Computed values

α-platinic oxide (P6₃mc), (0001) biaxial strain, ε = +2% by r2SCAN+D3(BJ) -> volume per atom 11.9 Å3/atom
γ-MoC (P-6m2) by PET-OMAD-S (machine-learned potential) -> volume per atom 10.2 Å3/atom
ordered GeSe₀.₅Te₀.₅ (R3m) by DFT (LDA) -> volume per atom 25.1 Å3/atom
Sc₂NbPt₆Ni₃ (C2/m) by MS-B86bl -> volume per atom 14.5 Å3/atom
LuRhH₆ (R3̄m) by SG4 -> volume per atom 7.5 Å3/atom
SrSbBiO₆ (P312) by SevenNet-0 (machine-learned potential) -> volume per atom 15.8 Å3/atom
Zr₄Cr (R3̄m) by DFT-PBEsol -> volume per atom 19.8 Å3/atom
NaCaAs (F-43m) by optB86b-vdW -> volume per atom 27.4 Å3/atom
Mo2IrNi (P4/mmm) by DFT (LDA) -> volume per atom 13.3 Å3/atom
ScIr₂Ga (Fm3̄m), (110) biaxial strain, ε = +2% by DFT-r2SCAN -> volume per atom 15.4 Å3/atom
LaY₂NC₂ (P3̄m1), (0001) biaxial strain, ε = -2% by DFT-PBEsol -> volume per atom 16.1 Å3/atom
Cr3Si-type V₃Ge, uniaxial strain ∥ [001]: -1% by DFT-r2SCAN -> volume per atom 13.2 Å3/atom [experiment: unstrained V3Ge (Pm-3n): volume 13.61 Å³/atom (diffraction)]
Zr₃Co₂In₃ (P6̄2m) by MACE-MPA-0 (machine-learned potential) -> volume per atom 19.1 Å3/atom
BaPt₂Al₂ (I4/mmm) by DFT-r2SCAN -> volume per atom 21.7 Å3/atom
RbBa₂TlI₆ (R3) by DFT-r2SCAN -> volume per atom 54.0 Å3/atom
Mn₃Ge₄S₃Se₄ (R3m) by SevenNet-l3i5 (machine-learned potential) (remark: not the ground state) -> volume per atom 20.6 Å3/atom